Calculated properties

zinc-blende gallium(III) phosphide in F4̄3m by DFT (LDA) → calculated energy band gap 1.43 eV; vs observed: band gap = 2.24 eV (p-type)
TiPBr in P3m1, biaxially strained by -1% in the (0001) plane by GW (G₀W₀@PBE) → calculated energy band gap 1.46 eV
alpha-caustic soda, [010] axis strained uniaxially by -4.5% by DFT-PBE → calculated energy band gap 3.00 eV
thortveitite-type Mg2As2O7 in C2/m, +0.8% uniaxial strain along [100] by DFT-PBEsol → calculated energy band gap 3.17 eV
fluorite-type silicon dioxide by PBE0 → calculated energy band gap 4.23 eV; vs observed: SiO2 (quartz, P3121): band gap = 9.0 eV (approximate)
MgSnO₂ in P2₁/m, shear strain of +2.4% between the [001] and [010] directions by HSE06@PBE → calculated energy band gap 2.57 eV
CaCl2 in Fm-3m by GW (G₀W₀@PBE) → calculated energy band gap 7.64 eV; vs observed: CaCl2 (Pnnm): band gap = 10.5 eV (single crystal, XPS and quantum yield)
Pb₃Sn₂S₅ in C2/m, shear strain of +3.38% between the [100] and [010] directions by DFT-PBEsol → calculated energy band gap 0.00 eV
NbTi3O8 in P2/m, +0.5% biaxial strain in the (010) plane by DFT-PBEsol → calculated energy band gap 0.00 eV
ordered Hf₀.₄Zr₀.₆O₂ in R3̄m, 2 GPa by mBJ → calculated energy band gap 4.72 eV
Y₂HfGeO₇ in Cm by r2SCANh → calculated energy band gap 3.68 eV
Y₂Sc₂InN₅ in I4mm, biaxially strained by -2% in the (001) plane by DFT-PBE → calculated energy band gap 0.37 eV
europium dihydride (EuH₂) in Pnma, biaxially strained by -0.75% in the (001) plane by DFT-PBEsol → calculated energy band gap 0.16 eV; vs observed: unstrained EuH2 (Pnma): band gap = 1.85 eV (optical absorption)
ordered Mg₀.₅Hg₀.₅Se₀.₅Te₀.₅ in P3m1 by DFT-HSE06 → calculated energy band gap 0.99 eV
caesium tetrachloromercurate (Cs₂HgCl₄) in P2₁, biaxially strained by +1.6% in the (010) plane by HSE06@PBE → calculated energy band gap 4.28 eV
HfZr₄CN₄ in R3̄m, +4.5% uniaxial deformation along [0001], cell otherwise fixed by DFT (LDA) → calculated energy band gap 0.00 eV